Compound & Space group & Case & Functional & Remark & Result & observed \\
\hline
trigonal In5BN6 & No. 156 & - & DFT-r2SCAN & - & volume per atom 14.2 Å³/atom & - \\
Y2ScInN4 & I4/mmm & +2% biaxial strain in the (110) plane & DFT-PBE & - & E(ε) − E(0) 11.50 meV per atom; average in-plane stress (tensile positive) 6.576 GPa & - \\
wurtzite HgS & No. 186 & - & DFT-PBEsol & - & B_0 60 GPa & HgS (P3221): bulk modulus = 19.4 GPa (powder, high-pressure X-ray diffraction to 20 GPa) \\
cubic Li3AuO & No. 221 & - & DFT-HSE06 & - & calculated band gap E_g 1.01 eV & - \\
tetragonal NbP & No. 109 & +3% [001] uniaxial strain & DFT-PBEsol & - & E(ε) − E(0) 7.086 meV per atom; σ (uniaxial, tension positive) 5.236 GPa & - \\
cubic BeF2 & No. 225 & - & DFT-PBEsol & without LO-TO splitting & highest optical phonon frequency at Γ 476 cm-1 & - \\
tetragonal Pb2TiTaO6 & No. 123 & - & MACE-MPA-0 (machine-learned potential) & - & elastic tensor component C44 65.07 GPa; Poisson's ratio ν_H in the Hill approximation 0.306; longitudinal wave velocity of the polycrystalline aggregate 5.217 km s⁻¹; transverse acoustic velocity v_T in polycrystalline form 2.757 km s⁻¹; Debye temperature from elastic wave velocities 387.5 K & - \\
hexagonal InGaTe3 & No. 194 & - & DFT-r2SCAN & - & theoretical density 5.845 g/cm³; nearest-neighbor distance averaged over all atoms 2.835 angstrom; unit-cell parameter a 4.553 angstrom; c 17.96 angstrom; first-shell ⟨d⟩ at the Te site 2.917 angstrom & - \\
tetragonal GaAl2PAs2 & No. 119 & under biaxial strain of +2% in the (001) plane & DFT-PBE & - & E(ε) − E(0) 6.054 meV per atom; average in-plane stress (tensile positive) 2.135 GPa & - \\
monoclinic InGaAl2N4 & No. 6 & uniaxial strain ∥ [100]: +1.5%, transverse dimensions constant & DFT-PBEsol & - & nearest-neighbor distance averaged over all atoms 1.938 angstrom; minimum first-shell distance around N 1.877 angstrom; distance from N to its farthest first-shell neighbor 2.169 angstrom & - \\
SnSi4C5 & R3m & at 9 GPa & DFT-PBE & - & unit-cell parameter a 3.147 angstrom; c 38.87 angstrom; theoretical density 4.351 g/cm³; nearest-neighbor distance averaged over all atoms 1.885 angstrom; minimum first-shell distance around C 1.826 angstrom; distance from C to its farthest first-shell neighbor 2.042 angstrom & - \\
orthorhombic Li2HfTa & No. 25 & - & DFT-PBE & - & ΔE_f 0.37 eV atom⁻¹ & - \\
monoclinic ordered Ge0.25Si0.75 & No. 11 & - & DFT-PBEsol & - & unit-cell parameter a 6.385 angstrom; lattice parameter b 3.863 angstrom; c 6.690 angstrom; theoretical density 3.158 g/cm³; nearest-neighbor distance averaged over all atoms 2.362 angstrom; ∠(a, c) of the conventional cell 90.02 degrees & - \\
orthorhombic Hf3SnO8 & No. 38 & - & DFT-PBE & - & unit-cell parameter a 3.572 angstrom; lattice parameter b 7.235 angstrom; c 10.62 angstrom; theoretical density 9.461 g/cm³; nearest-neighbor distance averaged over all atoms 2.049 angstrom; minimum first-shell distance around Sn 2.049 angstrom & - \\
hexagonal TaRuN2 & No. 174 & at p = 1.5 GPa & DFT-PBE & - & unit-cell parameter a 5.159 angstrom; c 5.762 angstrom; theoretical density 11.63 g/cm³; nearest-neighbor distance averaged over all atoms 2.038 angstrom; minimum first-shell distance around Ta 2.145 angstrom; distance from Ta to its farthest first-shell neighbor 2.170 angstrom & - \\
cubic Cu2NiAl & No. 225 & at p = 6 GPa & DFT-PBE & - & calculated band gap E_g 0.00 eV & - \\